First-principles data

formula  space group  case  method  result  observed
NbSiAs  P4/nmm  -  PBE  cell volume per atom 16 Å³ per atom  volume 16.04 Å³/atom (diffraction)
B3 BeS  -  -  PBE  cell volume per atom 15 Å³ per atom  -
AlCuTa2  P4/mmm  -  r2SCAN  bulk modulus B0 178 GPa  -
TiTa3C4  I4/mmm  -  PBE  average DOS within approximately ±0.2 eV of the Fermi level 0.303 states/eV per atom  -
L12-ordered Au3Ag  -  -  PBEsol  vL (polycrystal) 3.419 km s⁻¹; isotropic aggregate VS 1.328 km s⁻¹; Debye temperature from elastic constants 174.8 K  -
HfWN2  P-6m2  lattice parameters set to WMoN2 values  PBEsol  electrical resistivity at 300 K 21 μΩ·cm  -
zinc-blende GaSb  -  +3% uniaxial strain parallel to [001]  r2SCAN+rVV10  cell volume per atom 29 Å³ per atom  -
Ti  Fm-3m  -  PBEsol  elastic stiffness coefficient c44 60.59 GPa; Drude plasma energy ħω_p averaged over directions 6.023 eV; orientationally averaged ρλ figure of merit 5.262 10⁻¹⁶ Ω m²; Poisson's ratio from the Hill-averaged bulk and shear moduli 0.355; vL (polycrystal) 5.875 km s⁻¹; isotropic aggregate VS 2.782 km s⁻¹  Ti (P63/mmc): plasma energy 2.52 eV (Drude fit by eye to infrared optical constants), Poisson's ratio 0.32 (polycrystal, 295 K), longitudinal speed of sound 6100 m/s (298 K), transverse speed of sound 3.125 km/s (298 K)
ordered ZnS0.5Te0.5  R3m  -  WC  calculated direct gap Eg,dir 0.227 eV  -
diamond-cubic Ge  -  -  PBEsol  lattice parameter a 5.672 Å; D_calc 5.288 g cm⁻³; avg. NN distance rNN 2.456 Å; average distance d_avg from Ge to the 4 nearest atoms 2.456 Å  a = 5.65 Å (single crystal, 300 K), density 5.32 g/cm³ (fcc, 293 K)
CuAu-ordered In0.5Ga0.5Sb  -  -  PBEsol  bulk modulus B0 47 GPa  -
HfTaC2  P4/mmm  -  PBEsol  average DOS within approximately ±0.2 eV of the Fermi level 0.267 states/eV per atom; mean Fermi velocity ⟨vF⟩ 7.985 10⁵ m/s; VRH shear modulus G 215.3 GPa; Hill-averaged Young's modulus 520.2 GPa; elastic stiffness coefficient c11 566.2 GPa; elastic stiffness coefficient c12 197.8 GPa  HfTaC2 (alloy, Fm-3m): Young's modulus 523.8 GPa